Computed values

Ge3Si11 (#44), ε = +3% along [100], all other strain components zero
functional: r2SCAN
calculated smallest direct gap: 0.465 eV

Cd2GaIn3O8 (R-3m), on the lattice of Zn2GaIn3O8
functional: HSE06@PBE
calculated smallest direct gap: 2.924 eV

zinc-blende CdS (#216)
functional: PBEsol
calculated smallest direct gap: 1.002 eV
lab value: band gap = 2.42 eV (sphalerite, 298 K)

Cu2O (#224)
functional: PBEsol
calculated smallest direct gap: 0.560 eV
lab value: band gap = 2.02 eV

GeSi2 (#12)
functional: PBE
calculated smallest direct gap: 1.098 eV

Al2YLaO6 (#44)
functional: HSE06@PBE
calculated smallest direct gap: 6.087 eV

PbCdSSe (#160)
functional: PBE0@PBE
calculated smallest direct gap: 1.984 eV

WCrO6 (P4mm)
functional: HSE06
remark: doubtful: the gap is so narrow that the bands may be crossed or inverted
calculated smallest direct gap: 0.137 eV

AlGa3P3As (#8)
functional: HSE06@PBE
calculated smallest direct gap: 2.359 eV

NbBiSr4O8 (#12)
functional: HSE06@PBE
calculated smallest direct gap: 2.310 eV

cubic pyrochlore Ta2Ca2O7, (111) in-plane biaxial strain of +1.5%, no out-of-plane cell relaxation
functional: PBEsol
calculated smallest direct gap: 2.334 eV

AlGaO3 (#155), under biaxial strain of +2% in the (0001) plane
functional: HSE06@PBE
calculated smallest direct gap: 5.394 eV
lab value: AlGaO3 (alloy, R-3c): band gap = 6.45 eV (film, XPS energy-loss onset)

YLiSe2 (#166)
functional: PBE
calculated smallest direct gap: 2.642 eV

ordered Mg0.5Zn0.5O (#115), pressure: 12 GPa
functional: GW (G0W0@PBE)
calculated smallest direct gap: 4.091 eV
lab value: Mg0.5Zn0.5O (alloy, P63mc): band gap = 4.5 eV (film)

GaSrLiP2 (#119), [110] axis strained uniaxially by -1%
functional: HSE06@PBE
calculated smallest direct gap: 1.603 eV

AgLiSe (#129), (001) in-plane biaxial strain of +2%, no out-of-plane cell relaxation
functional: PBE+D3(BJ)
calculated smallest direct gap: 0.864 eV

Pb10S9Se (C2/m)
functional: HSE06
calculated smallest direct gap: 0.899 eV

layered MnLi2O3, under biaxial strain of +3% in the (001) plane
functional: LDA
calculated smallest direct gap: 1.476 eV
lab value: unstrained MnLi2O3 (C2/m): band gap = 2.17 eV (powder, diffuse reflectance)

PbBr2, 2D form, biaxial strain ε∥ = +4.8%
functional: MS2
calculated smallest direct gap: 3.439 eV

ordered AlAs0.5P0.5 (#156)
functional: GW (G0W0@PBE)
calculated smallest direct gap: 2.566 eV

ScLuO3 (P3m1), -3% uniaxial strain along [1-100], other dimensions held
functional: LDA
calculated smallest direct gap: 3.941 eV

wurtzite CdTe (#186), pressure: 1 GPa
functional: PBE
calculated smallest direct gap: 0.692 eV
lab value: CdTe (P63mc): band gap = 1.47 eV (film, UV-Vis absorption)

Ga4AlAsPSb3 (Cm)
functional: PBE+D4
calculated smallest direct gap: 0.184 eV

ordered W0.5Mo0.5S2, 2D form
functional: GFN1-xTB (tight binding)
calculated smallest direct gap: 1.756 eV

ZrHfS2Se2, 2D form
functional: PBE
calculated smallest direct gap: 0.761 eV

alpha-SnSe (#62), under biaxial strain of -1.6% in the (100) plane
functional: GLLB-SC
calculated smallest direct gap: 1.013 eV
lab value: unstrained SnSe (orthorhombic (GeS-type, Pnma)): smallest direct gap = 1.07 eV (single crystal, 20 K, photoreflectance)

RuFe3Si4 (R3), +1% biaxial strain in the (0001) plane, other dimensions held
functional: mBJ
calculated smallest direct gap: 0.375 eV

Pd3Rb2Te4 (#70), [100] axis strained uniaxially by +3%
functional: PBE
calculated smallest direct gap: 0.694 eV

ordered Sc0.75In0.25N (#11)
functional: PBE0
calculated smallest direct gap: 2.697 eV

GeSi5N8 (I-4)
functional: r2SCAN
calculated smallest direct gap: 4.213 eV

Zr2LaNaO6 (#225)
functional: HSE06@PBE
calculated smallest direct gap: 4.751 eV

SnZrSr2O6 (#87)
functional: HSE06@PBE
calculated smallest direct gap: 6.045 eV